First-principles data

Crystal	Space group	System	expt.	Method	Remark	ΔH_f [eV atom⁻¹]
Ca2PbTiO6	I4/m	-	-	MACE-MPA-0 (machine-learned potential)	-	-2.52
BaLiTeF	P4/nmm	-	-	PBEsol	-	-2.33
Bi2O2Se	I4/mmm	-	formation enthalpy = -437.7 kJ/mol (298 K, temperature dependence of measured decomposition pressure)	PBEsol	-	-1.01
InGaAlSb2As	Pm	-	-	rSCAN	doubtful: it includes the strain energy of another functional's geometry	-0.28
Ga2ScInO6	R3	-	-	r2SCAN	-	-2.42
NbWSSe3	P3m1	-	-	LDA	doubtful: it includes the strain energy of another functional's geometry	-0.83
Fe2P-type Ni2P	-	-	formation enthalpy = -44 kcal/mol (298 K)	MACE-MPA-0 (machine-learned potential)	-	-0.49
VSnO4	I4_1md	-	-	PBE	-	-1.94
ordered Al0.5Ga0.5P	P3m1	-	-	PBE	-	-0.52
Fe2PtNi	Pmmm	-	-	PBEsol	-	-0.12
CaCdI4	P2/m	-	-	PBE+D3(BJ)	-	-1.40
ordered WS0.75Se0.5Te0.75	Pm	-	-	rev-vdW-DF2	-	-0.43
ordered Mg0.5Zn0.5SiN2	Pc	-	-	PBE	doubtful: it includes the strain energy of another functional's geometry	-0.92
Ga4Al2P3Sb3	Cm	-	-	MACE-MPA-0 (machine-learned potential)	-	-0.28
Bi7SbTe12	R3m	-	-	PET-OMat-S+D3(BJ) (machine-learned potential)	-	-0.21
defect chalcopyrite CdGa2Se4	-	-	-	LAK	-	-0.78
NbWTe4	-	sheet	-	PET-OMAD-S (machine-learned potential)	-	-0.25
In6P4SbAs	C222	-	-	PET-OMAD-S (machine-learned potential)	-	-0.16
Bi2SSeTe	R3m	-	-	r2SCAN+SOC	doubtful: it includes the strain energy of another functional's geometry	-0.31
NbMoN2	P-6m2	-	-	r2SCAN	-	-0.85
LaYI6	R3	-	-	SevenNet-l3i5+D3(BJ) (machine-learned potential)	-	-1.79
Sr3Li	Fm-3m	-	-	PBEsol	-	0.09
ScGe2SbS5	P3m1	2D form, 1-layer	-	LDA	doubtful: it includes the strain energy of another functional's geometry	-0.77
GaAlO3	R-3	-	-	SevenNet-0 (machine-learned potential)	-	-2.45
ordered Hf0.75Zr0.25Mn2	P3m1	-	-	PET-OMat-S (machine-learned potential)	-	-0.29
SnPt2Se6	C2/m	-	-	PBE+D3(BJ)	-	-0.39
BaSrHf2O6	Fm-3m	-	-	PBE	doubtful	-3.30
lime (CaO)	-	-	formation enthalpy = -151.9 kcal/mol, or -3.294 eV/atom (cubic)	SevenNet-0 (machine-learned potential)	-	-2.99
ordered Sb2Se1.5S1.5	Cm	-	-	r2SCAN+rVV10	doubtful: it includes the strain energy of another functional's geometry	-0.28
Si4GeC3	P3m1	-	-	rSCAN	doubtful: it includes the strain energy of another functional's geometry	0.04
Al2GaF9	P-3m1	-	-	r2SCAN	doubtful: it includes the strain energy of another functional's geometry	-3.48
KBiPb	Imma	-	-	PBEsol	doubtful: the k-mesh, or the interpolation on it, may be too coarse	-0.29